alpha-tungsten trioxide in P4/nmm
functional: HSE
calculated VBM–CBM gap: 1.70 eV
experiment: WO3 (P21/c): band gap 2.8 eV (n-type)

trigonal Ga₂NP in P3m1, under an applied pressure of 1.5 GPa
functional: PET-OMat-S (machine-learned potential)
average volume per atom: 15.9 Å³ per atom

tetragonal ordered HgS₀.₂Se₀.₈ in I4̄m2
functional: PET-OMAD-S (machine-learned potential)
elastic tensor component C44: 21.10 GPa
isotropic Poisson ratio (VRH): 0.378
polycrystalline longitudinal sound velocity: 2.946 km/s
polycrystalline transverse sound velocity: 1.303 km/s
Debye temperature (elastic): 144.0 K

orthorhombic HfZrVN₃ in Imm2
functional: GGA-PBE
remark: doubtful: it includes the strain energy of another functional's geometry
formation energy per atom: -1.44 eV per atom

cubic RuSi₂ in Fm3̄m
functional: AM05
N(E) within ~0.2 eV of EF: 0.728 states/eV per atom
avg. Fermi velocity vF: 5.700 10⁵ m/s

rhombohedral magnesium germanium nitride in R3̄m, under biaxial strain of +2% in the (0001) plane, other dimensions fixed
functional: HSE06@PBE
calculated direct band gap: 3.692 eV
experiment: MgGeN2 (Pna21): band gap 4.28 eV (film, optical transmittance)

cubic Sr₂SnTiO₆ in Fm3̄m, under an applied pressure of 15 GPa
functional: HSE
calculated direct band gap: 5.248 eV

hexagonal Ir₂Si in P6₃/mmc
functional: r²SCAN
unit-cell edge length a: 4.163 Å
cell parameter along the c axis: 5.461 Å
mass per unit volume: 16.72 g/cm3
average nearest-neighbour interatomic distance: 2.512 Å
minimum distance from Si to its nearest neighbors: 2.403 Å
longest center-to-vertex distance in the Si coordination polyhedron: 2.403 Å
experiment: Ir2Si (Pnma): density 17.066 g/cm³ (X-ray)

monoclinic CoPt₂RuSi₄ in Pm, under an applied pressure of 1.5 GPa
functional: GGA-PBEsol
total magnetic moment per atom: 0.01 μB per atom

PtSSe, sheet
functional: PET-OMAD-S (machine-learned potential)
minimum optical phonon frequency ω_min at the Γ point (imaginary modes negative): 209.5 cm⁻¹

LiAlPtSn in F-43m
functional: DFT-LDA
average volume per atom: 15.6 Å³ per atom

cubic Mn₃Ga in Fm3̄m
functional: GGA-PBEsol
remark: not the ground state
bulk modulus K: 224 GPa